Simulation summary

fcc Zr by MACE-MPA-0 (machine-learned potential) -> bulk modulus 83 GPa [observed: Zr (hcp (alpha), P63/mmc): bulk modulus 92 GPa (300 K, XRD P-V-T data)]
MgCd2SeTe2 (Cm), +3% uniaxial strain along [010], other dimensions held by HSE06@PBE -> computed band gap 1.8 eV
hexagonal CrGeNb (P-62m, hexagonal), +4.5% [0001] uniaxial strain, lateral dimensions fixed by TPSS -> density of states within about 0.2 eV of the Fermi level 0.640 states/eV per atom
orthorhombic ordered AlAs0.75Sb0.25 (Amm2, orthorhombic) by DFT (PBE) -> bulk modulus 62 GPa
Ti3Mo3Co7 (R3m) by DFT (PBEsol) -> formation energy -0.2 eV per atom
rhombohedral KO3RbSn2 (R-3m, rhombohedral), under biaxial strain of +1% in the (0001) plane by DFT (PBE) -> energy relative to the unstrained cell 1.338 meV/atom, mean in-plane stress, positive in tension 0.877 GPa
monoclinic MoTe2 (P21/m, monoclinic), under biaxial strain of +2% in the (001) plane by PBE+D3(BJ) -> longest distance from Te to its first shell of neighbours 2.831 Å, strain normal to the (001) plane -1.849 %
SnSe (Cmcm) by optB88-vdW -> computed band gap 0.5 eV [observed: SnSe (Pnma): band gap 0.88 eV (polycrystal, 95% dense, UV-Vis-NIR reflectance)]
orthorhombic ordered In0.2Ga0.6Al0.2Sb (Imm2, orthorhombic), under biaxial strain of +2.4% in the (001) plane by MACE-MPA-0 (machine-learned potential) -> energy relative to the unstrained cell 6.681 meV/atom, mean in-plane stress, positive in tension 1.412 GPa
hexagonal FeMnSn (P63/mmc, hexagonal) by DFT (r2SCAN) -> density of states within about 0.2 eV of the Fermi level 1.078 states/eV per atom, spin polarisation near the Fermi level -75.21 %, largest spin moment on one atom 3.499 μB
trigonal CuI (P3m1, trigonal) by PBE+D3(BJ) -> mean electron effective mass 0.21 electron masses [observed: CuI (F-43m): electron mass 0.3 m_e (from emission band temperature shift, exciton-electron collision emission)]
monoclinic MnSi2Ti (P21, monoclinic), +1% [001] uniaxial strain by DFT (r2SCAN) -> density of states within about 0.2 eV of the Fermi level 0.499 states/eV per atom, spin polarisation near the Fermi level 10.98 %, largest spin moment on one atom 1.745 μB